Within rigid-ion Morse (force field), rhombohedral barium metatitanate (R3m) (-0.8% [0001] uniaxial strain) (remark: doubtful) is found to have a volume of 12.8 Å³ per atom. Experiment gives unstrained BaTiO3 (R3m) a volume of 12.84 Å³/atom (diffraction).

Within PBE, ditantalum pentoxide (Ta2O5) (Pmm2) is found to have a theoretical smallest direct gap of 2.691 eV. Experiment gives Ta2O5 (Amm2) a band gap of 4.0 eV (powder, diffuse reflectance).

Within optB86b-vdW, Sr2HfRuO6 (I4/m) (on the lattice of Sr2TiRuO6) is found to have a magnetic moment of 0.20 μB per atom.

alpha-anhydrous cadmium sulfate was studied in PBE0@PBE, where its theoretical band gap equals 5.70 eV.

WTaZrSi6 (P2) (+1.5% [010] uniaxial strain) was studied in PBEsol, where its lattice constant a equals 4.755 Å, its lattice constant b equals 6.682 Å, its lattice constant c equals 4.769 Å, its density equals 7.857 g/cm³, its mean distance to the nearest neighbour equals 2.580 Å and its shortest distance from W to its first shell of neighbours equals 2.587 Å.

zinc-blende indium monophosphide (F-43m) (+1.5% [110] uniaxial strain) was studied in GFN1-xTB (tight binding), where its volume equals 26.8 Å³ per atom. In experiments on unstrained InP (F-43m), the volume is 25.27 Å³/atom (diffraction).

willemite-II trisilicon tetranitride was studied in PBE, where its theoretical smallest direct gap equals 4.236 eV. In experiments on Si3N4 (cubic spinel, Fd-3m), the band gap is 4.8 eV (powder, soft X-ray absorption and emission spectroscopy).

TiZrO4 (R-3m) was studied in r²SCAN, where its hole mass (harmonic mean over directions) equals 0.726 m_e.

Within PBE+D3(BJ), ReSTe (P-6m2) is found to have a density of states within about 0.2 eV of the Fermi level of 0.771 states/eV per atom, a spin polarisation near the Fermi level of 10.36 % and a largest spin moment on one atom of 0.409 μB.

Within r²SCAN, K2Al3Ga3 (R3m) is found to have a density of states within about 0.2 eV of the Fermi level of 0.240 states/eV per atom.

Within WC, lead monotelluride (PbTe) (Cmcm) is found to have a volume of 33.8 Å³ per atom. In the lab, PbTe (Fm-3m) shows a volume of 33.61 Å³/atom (298 K, diffraction).

Ba2SrTi3O9 (Pmm2) (-2.4% uniaxial strain along [001]) was studied in PBE, where its volume equals 12.9 Å³ per atom.

Within LDA, NbWO4 (I-4m2) (+1.5% uniaxial strain along [100]) is found to have a theoretical band gap of 0.00 eV.

Mg3SeTe2 (P3m1) was studied in PET-OMAD-S (machine-learned potential), where its shear modulus (Hill average) equals 11.11 GPa, its Young's modulus (Hill average) equals 30.31 GPa, its elastic constant C11 equals 55.69 GPa, its elastic constant C12 equals 30.76 GPa, its elastic constant C13 equals 25.50 GPa and its elastic constant C33 equals 58.78 GPa.

Al3PAs2 (P3m1) (-1% [11-20] uniaxial strain) was studied in GFN1-xTB (tight binding), where its energy relative to the unstrained cell equals 0.599 meV/atom and its uniaxial stress, positive in tension equals -0.899 GPa.

A sheet of CaCdCl4 (+3% uniaxial strain in its plane, at right angles to a shortest lattice vector) was studied in PBE, where its ionization energy equals 8.02 eV.